Bi$_2$Ge$_3$Te$_6$ (space group No. 166), compare: mixture / DFT (PBEsol) / PBEsol equilibrium volume: 29.24 Å³ per atom / E$_{form}$ at the PBEsol level: -0.145 eV per atom; vs observed: formation enthalpy = -234 kJ/mol; Bi2Ge3Te6 (R3m): volume = 28.37 Å³/atom (diffraction)
Br$_4$GaRb (space group No. 88) / r2SCAN+rVV10 / magnetic moment per atom: 0.00 μB/atom
AcBaF$_3$Te (space group No. 129) / r2SCAN+rVV10 / mass per unit volume: 6.74 g/cm3 / ΔE vs. competing phases: 129 meV/atom / crystal binding energy relative to isolated atoms: 5.53 eV per atom
TiWN2 (space group P63/mmc) / DFT (r2SCAN) / volume: 9.8 Å³ per atom
Hg$_3$O$_5$Te (space group No. 156) / r2SCAN+rVV10 / volume: 16.4 Å³ per atom
CsAgCl2 (space group P4/mbm) / DFT (r2SCAN) / volume: 33.8 Å³ per atom; vs observed: CsAgCl2 (Cmcm): volume = 29.84 Å³/atom (diffraction)
Ag3SbTe3 (space group R-3) / hybrid DFT (HSE06) / theoretical bandgap: 0.92 eV
magnesite (CMgO$_3$) / r2SCAN+U / magnetic moment per atom: 0.00 μB/atom
Al$_2$Cs$_2$O$_7$Sb$_2$ (space group No. 164) / DFT (r2SCAN) / heat of formation: -2.33 eV per atom
Mn$_2$Mo$_3$O$_8$ (space group No. 160) / a learned potential, on a structure that the potential relaxed and DFT didn't / V$_{MLIP}$ (MLIP-relaxed geometry, not DFT-relaxed): 11.73 Å³ per atom / MLIP formation energy (MLIP-relaxed structure, no DFT relaxation): -2.007 eV per atom / energy relative to competing phases from a machine-learning potential, on a geometry optimized with the potential but not with DFT: 94 meV/atom; vs observed: Mn2Mo3O8 (P63mc): volume = 11.48 Å³/atom (293 K, diffraction)
CSi (space group No. 8) / DFT (PBE) / volume: 11.2 Å³ per atom; vs observed: CSi (R3m): volume = 10.33 Å³/atom (diffraction)
AlLu$_3$Pt$_5$ (space group No. 189) / DFT (PBE) / heat of formation: -1.18 eV per atom